PET-OMAD-S (machine-learned potential) predicts that Pd2Au [I4/mmm, no. 139] has a volume of 15.3 Å³/atom. PET-OMAD-S (machine-learned potential) predicts that Rb2K2BeAs2 [R-3m] has a volume of 35.6 Å³/atom. DFT-r2SCAN gives AuPbBi [F-43m] a volume of 28.7 Å³/atom. DFT-PBEsol predicts that AgBSe2 [I-42d, no. 122] has a volume of 18.6 Å³/atom. BLYP predicts that CaCd2GeSi [I4mm] has a volume of 24.6 Å³/atom. OFR2 gives Li2SrSiO4 [I-42m] a volume of 11.1 Å³/atom. WC gives Hf2TiSnC4 [P3m1, no. 156] a volume of 14.9 Å³/atom. AM05 predicts that body-centered cubic potassium has a volume of 74.0 Å³/atom. Measurements on K (Im-3m) find a volume of 72.23 Å³/atom (78 K, diffraction). PET-OMat-S (machine-learned potential) predicts that RhNiZn2 [Fm-3m, no. 225] has a volume of 13.0 Å³/atom. DFT-PBEsol gives Sr4PbTe5 [I4/mmm] a volume of 35.6 Å³/atom. DFT-PBEsol gives CaMgGa3 [I-4m2, no. 119] a volume of 20.3 Å³/atom. rVV10 predicts that ordered PbS0.2Te0.8 [R3m, no. 160] (remark: doubtful: it relaxed to a cell whose proportions differ from the given one's by over 8%) has a volume of 43.4 Å³/atom. DFT (LDA) predicts that Cs2Sn2Br4ClI [Amm2] has a volume of 36.6 Å³/atom. PET-OMat-S (machine-learned potential) gives LiScC [F-43m, no. 216] (-2% uniaxial strain along [111]) a volume of 12.5 Å³/atom. DFT-r2SCAN gives Rh2Ni2MgIn3 [Fmmm, no. 69] a volume of 15.5 Å³/atom. DFT-PBEsol predicts that LuSbSe [I4/mmm, no. 139] has a volume of 23.7 Å³/atom. MACE-MPA-0 (machine-learned potential) predicts that Sr2ScSbO6 [I4/m] has a volume of 13.4 Å³/atom. DFT-r2SCAN predicts that Cs2PbS2O8 [R-3m] has a volume of 16.8 Å³/atom. DFT-PBEsol gives Sm6Zn2CuAl3 [Cmmm] a volume of 23.9 Å³/atom. DFT-HSE06 gives RbCd2BO3BrCl [R3] a volume of 26.9 Å³/atom. DFT-r2SCAN gives Nb3CuN [Pm-3m, no. 221] a volume of 14.8 Å³/atom. GAM predicts that V3MoW [Cmcm] has a volume of 14.3 Å³/atom. DFT-HSE06 gives GdOs2Si2 [I4/mmm, no. 139] a volume of 16.8 Å³/atom. DFT-r2SCAN gives Li3H3I2ClBr3 [Cm] a volume of 25.9 Å³/atom. PET-OMAD-S (machine-learned potential) predicts that BaCu2P2 [I4/mmm, no. 139] has a volume of 18.5 Å³/atom. SevenNet-l3i5 (machine-learned potential) gives YHfIr2 [P4/mmm, no. 123] a volume of 19.2 Å³/atom. DFT (LDA) gives CsAsN2 [Fd-3m] a volume of 16.5 Å³/atom. Stillinger-Weber (force field) gives Zn2CdSe3 [I212121, no. 24] a volume of 23.2 Å³/atom. PBEsol+D3(BJ) predicts that silver nitrate [R-3c, no. 167] has a volume of 12.4 Å³/atom. Measurements on AgNO3 (Pbca) find a volume of 12.97 Å³/atom (diffraction). WC predicts that α-lithium oxide (-1.5% biaxial strain in the (110) plane) has a volume of 8.0 Å³/atom. Experimentally, unstrained Li2O (Fm-3m) has a volume of 8.18 Å³/atom (diffraction). MACE-MPA-0 (machine-learned potential) predicts that YMn2Zn [R3m] has a volume of 18.0 Å³/atom. r2SCAN+rVV10 gives Ti2GaN [R-3m] a volume of 12.8 Å³/atom.